DFT results

[DFT (r2SCAN)] SiAsTe3 (No. 160): bulk modulus K = 28 GPa
[hybrid DFT (HSE06)] Li8Mn8Ga9SbTe24 (No. 119): volume = 30.6 Å^3/atom
[r2SCAN+rVV10] Ge3SeS2 (No. 11): total magnetic moment per atom = 0.00 μB per atom
[r2SCANh] Bi2Ti2O7 (P41): E_f = -2.40 eV per atom
[DFT (r2SCAN)] Hf3Ti2PbB8 (No. 187): phonon-limited electrical resistivity at room temperature in the lowest-resistivity direction = 9.10 micro-ohm cm, ratio of the resistivity along the least conductive direction to that along the most conductive = 2.08, ρ_ph(77 K) from Ziman's formula with r2SCAN = 1.20 micro-ohm cm, phonon-limited temperature coefficient of resistivity α (r2SCAN, 300 K) = 0.445 % per K, Drude relaxation time at room temperature (r2SCAN) = 32.3 fs, r2SCAN plasma frequency = 3.71 eV
[r2SCAN+rVV10] TbCuTe2 (No. 156): modulus of rigidity = 27 GPa, Young's modulus = 70 GPa
[DFT (PBEsol)] HfCuSi2 (No. 129): modulus of rigidity = 94 GPa, Young's modulus = 233 GPa
[DFT (r2SCAN)] Pu2C3-type La2C3: ratio of the second-largest to the largest principal plasma energy = 1, total solar absorptance of a smooth, flat surface = 47 %, visible light transmittance of a film 10 nm thick = 52 %, plasmonic FOM (−Re ε/Im ε) at 633 nm = 0.43, 633 nm reflectivity = 45 %, reflectance difference between polarizations at 633 nm = 0 points
[r2SCAN+rVV10] AgScS2 (No. 227): computed electronic band gap = 1.51 eV
[HSE06, on the structure from r2SCAN] SrGeO3 (No. 2): ion-clamped dielectric constant from the HSE06 hybrid functional = 2.90
[r2SCAN+rVV10] Hf2Bi (I4/mmm): ρ = 13.63 g cm⁻³, decomposition energy ΔE_d (compound minus competing phases) = 76 meV/atom, E_coh per atom = 5.50 eV per atom, DOS at the Fermi level = 0.80 per eV per atom
[r2SCAN+rVV10] ZrN (No. 164): volume = 12.0 Å^3/atom [measured: ZrN (Fm-3m): volume 11.99 Å³/atom (diffraction)]